Computed values

crystal  space group  case  method  calculated band gap [eV]  measured
In2GaYN4  Amm2  -  HSE06  1.27  -
Fe2Co2Al3Si  P4mm  -  PBEsol  0.00  -
D022 VPt3  -  FM  WC  0.00  -
AgAu7CuSn2  Cm  under uniaxial strain of -2.25% in the [100] direction  PBEsol  0.00  -
Nb2Co2In  P4/mbm  -1.5% uniaxial strain along [100]  PBEsol  0.00  -
Mn2Pt  P-3m1  under 20 GPa pressure  PBEsol+DMFT  0.00  -
LiSeAsTe  Cm  -  HSE06  0.29  -
ZnIn3AsTe4  P1  ordered P1 structure with 39% unlike-atom pairs  GW (G0W0@r2SCAN)  1.41  -
RbLaS2  P6_3/mmc  in the RbYbS2 lattice  r2SCAN  2.54  RbLaS2 (R-3m): band gap 3.84 eV (doped, band edge in photoluminescence excitation)
C2N2Te3  Pnma  (100) plane strained biaxially by +1.2%  HSE06+D3(BJ)  2.34  -
Fe7Co2  P-3m1  -  PBEsol+DMFT  0.00  -
HfSe3  Cmcm  under 1 GPa pressure  HSE06+D3(BJ)  0.70  HfSe3 (ZrSe3 type, P21/m) at ambient pressure: optical gap 1.02 eV (diffuse reflectance spectroscopy)
Nb2PdS4  C2/m  -  HSE06  0.00  -
Rh2Pd3  R-3m  at 6 GPa  LDA  0.00  -
La6In2N  Fm-3m  -  TM  0.00  -
Ag2HfSe3  C2/m  -  HSE06  1.59  -
Ag2TeCl6  R-3  R3 order with 67% unlike pairs  r2SCAN+D3(BJ)  2.74  -
LuCuSn2  P4/nmm  -  HISS+SOC  0.00  -
C28H22O2S4  P2_1/c  -  DD-r2SCANH  2.07  -
NbCo4Pt  F-43m  (001) plane strained biaxially by -1.5%  r2SCAN  0.00  -
HfTaNb  P3m1  -  MS1  0.00  -
Li5HCl4  I4/mmm  uniaxial strain ∥ [110]: +2%, transverse dimensions constant  HSE03  5.57  -
pyrochlore In2Ge2O7  -  (111) plane strained biaxially by +0.75%  HSE06  3.10  unstrained In2Ge2O7 (C2/m): band gap 4.43 eV
Cr6RuPd  Pm-3  -  PBEsol  0.00  -